ordered In$_{0.5}$Ga$_{0.5}$Te (space group P3m1, #156) by PBE+D2 (remark: doubtful: the gap is so narrow that the bands may be crossed or inverted) → computed electronic band gap 0.06 eV
Fe$_{4}$Co$_{3}$Mn intermetallic (space group Im-3m, #229) by DFT (LDA) → electronic density of states near the Fermi level (within about 0.2 eV) 1.032 states/eV per atom, spin polarization ratio near the Fermi energy 0.47 %, highest spin moment of any atom 2.426 Bohr magnetons
scandium gallium aluminum oxide Sc$_{2}$GaAlO$_{6}$ (space group P-6m2, #187), -0.8% uniaxial strain along [0001] by DFT-PBE → hole effective mass (harmonic mean over directions) 1.122 mₑ
ordered W$_{0.25}$Mo$_{0.75}$Se$_{2}$ (space group Pmm2, #25), +1.5% biaxial strain in the (010) plane by r2SCAN+rVV10 → average electron effective mass 0.70 mₑ
europium iron oxide Eu$_{3}$FeO (space group Pm-3m, #221), on the lattice of Eu3GaO by DFT-PBE → magnetization M 4.71 μB per atom
antifluorite Mg2Sn (space group Fm-3m), at 2 GPa by revTPSS → computed electronic band gap 0.00 eV; vs experimental value: Mg2Sn (Fm-3m) at ambient pressure: band gap 0.36 eV
PbSnO$_{2}$Te (space group I4mm, #107) by r2SCAN+rVV10 → electronic density of states near the Fermi level (within about 0.2 eV) 0.249 states/eV per atom
M'-type yttrium tantalate, at 7.5 GPa by PBE0@PBE → computed minimum direct band gap 7.078 eV; vs experimental value: YTaO4 (C2/c) at ambient pressure: band gap 5.0 eV (transmittance)
TaNbCN (space group P4/mmm, #123), -1.2% biaxial strain in the (100) plane by DFT-r2SCAN → mean atomic volume 10.8 Å³ per atom
Nb$_{2}$CSi (space group R-3m, #166) by DFT-PBE → mean atomic volume 14.3 Å³ per atom
gallium aluminum nitride Ga$_{5}$AlN$_{6}$ (space group Cm, #8), -3.6% biaxial strain in the (001) plane by GFN1-xTB (tight binding) → mean atomic volume 12.3 Å³ per atom
MgZnO2 (space group P3m1), P3m1 order with 17% unlike pairs by SevenNet-l3i5+D3(BJ) (machine-learned potential) → ΔE$_{f}$ -2.08 eV per atom
ZnSnO$_{3}$ (zinc metastannate) (space group Pnma, #62) by rigid-ion Morse (force field) → mean atomic volume 11.0 Å³ per atom
TaWMo2Se8 (space group Pmm2), +1.12% shear strain between [100] and [001] by DFT (LDA) → ΔE vs. the undeformed cell 0.583 meV per atom, tangential stress 0.822 GPa
CaLa2TiO6 (space group R-3) by DFT-r2SCAN → mean atomic volume 13.7 Å³ per atom
lanthanum cobalt tin oxide La$_{2}$CoSnO$_{6}$ (space group Fm-3m, #225), at 5 GPa by DFT-r2SCAN → electronic density of states near the Fermi level (within about 0.2 eV) 0.564 states/eV per atom, spin polarization ratio near the Fermi energy -95.35 %, highest spin moment of any atom 2.475 Bohr magnetons
ordered Zr$_{0.5}$Hf$_{0.5}$O$_{2}$ (space group P4/mmm, #123), on the lattice of ZrTiO4 by PBE+D3(BJ)-ATM → computed minimum direct band gap 3.598 eV
Cs$_{2}$SiF$_{6}$ (cesium hexafluorosilicate) (space group Fm-3m, #225), +2% uniaxial strain along [111], other dimensions held by r2SCAN+D3(BJ) → computed minimum direct band gap 8.095 eV
cesium silver scandium fluoride Cs$_{2}$AgScF$_{6}$ (space group Fm-3m, #225) by DFT-PBEsol → Poisson's ratio (Hill) 0.372, polycrystalline longitudinal sound velocity 3.669 km/s, polycrystalline transverse sound velocity 1.655 km/s, Debye temperature Θ$_{D}$ from the average sound velocity 213.1 K
ordered Sc$_{0.5}$In$_{0.5}$N (space group P4/mmm, #123), -0.5% uniaxial strain along [100] by DFT-PBEsol → computed electronic band gap 0.56 eV
MgCu2-type ScAl$_{2}$, +4.5% biaxial strain in the (001) plane by WC → electronic density of states near the Fermi level (within about 0.2 eV) 0.635 states/eV per atom, ΔE vs. the undeformed cell 44.58 meV per atom, direction-averaged in-plane stress σ$_{ip}$ (positive for tension) 8.028 GPa
titanium tantalum vanadium nitride Ti$_{3}$Ta$_{2}$VN$_{6}$ (space group Amm2, #38) by rev-vdW-DF2 → ΔE$_{f}$ -1.64 eV per atom
NiCu$_{2}$Al intermetallic (space group P2/m, #10) by WC → computed electronic band gap 0.00 eV
lead iron niobium oxide Pb$_{2}$FeNbO$_{6}$ (space group Pmm2, #25), spins alternating (010) planes by B3LYP → highest spin moment of any atom 4.102 Bohr magnetons; vs experimental value: PbFe0.5Nb0.5O3 (alloy, rhombohedral perovskite, R3): ordered moment 2.55 μB (polycrystal, for Fe, 4.2 K, neutron diffraction)